Volume: calculated and measured

TiP2S6 (Fdd2). Calculations give 27.97 Å³/atom with DFT-PBE, 26.35 Å³/atom with DFT-r2SCAN, 26.67 Å³/atom with MACE-MPA-0 (machine-learned potential), 25.74 Å³/atom with DFT-PBEsol and 24.83 Å³/atom with r²SCAN+rVV10. In the lab it is 24.13 Å³/atom (diffraction).

LaOCl (P4/nmm). Calculations give 19.38 Å³/atom with r²SCAN+D4, 20.07 Å³/atom with DFT-PBE, 18.34 Å³/atom with DFT (LDA), 19.64 Å³/atom with DFT-r2SCAN and 18.89 Å³/atom with DFT-PBEsol. In the lab it is 19.46 Å³/atom (diffraction) and 19.47 Å³/atom (293 K, diffraction).

Ba3CoSb2O9 (P63/mmc). Calculations give 14.82 Å³/atom with PBE+U and 14.43 Å³/atom with r²SCAN+U. Measurements give 14.29 Å³/atom (diffraction).

C4Cl6Ge2O4Ru (P21/c). Calculations give 21.42 Å³/atom with optB88-vdW, 21.43 Å³/atom with rVV10, 21.69 Å³/atom with r²SCAN+D3(BJ), 23 Å³/atom with HSE06+D3 and 21.22 Å³/atom with r²SCAN+rVV10. Experiment gives 22.58 Å³/atom (diffraction).

C5H9NO3S (P-1). Calculations give 9.35 Å³/atom with r²SCAN+rVV10. Measurements give 10.39 Å³/atom (293 K, diffraction).

MoPt2-type VPt2 (Immm). Calculations give 14.23 Å³/atom with DFT-HSE06, 13.86 Å³/atom with DFT (LDA), 14.67 Å³/atom with PBE0, 14.17 Å³/atom with DFT-PBEsol and 14.7 Å³/atom with DFT-PBE. Experiment gives 14.39 Å³/atom (diffraction).

Tb3Fe5O12 (Ia-3d). Calculations give 11.54 Å³/atom with DFT-PBEsol, 11.1 Å³/atom with DFT (LDA), 11.9 Å³/atom with PBE0, 11.9 Å³/atom with DFT-HSE06 and 11.67 Å³/atom with PBEsol, at 300 K with vibrations, on the crystal relaxed again in that. Measurements give 12.02 Å³/atom (diffraction).

ganomalite (Ca5Pb9MnSi9O33). Calculations give 14.89 Å³/atom with DFT-r2SCAN and 14.92 Å³/atom with r²SCAN+U. Experiment gives 14.93 Å³/atom (diffraction).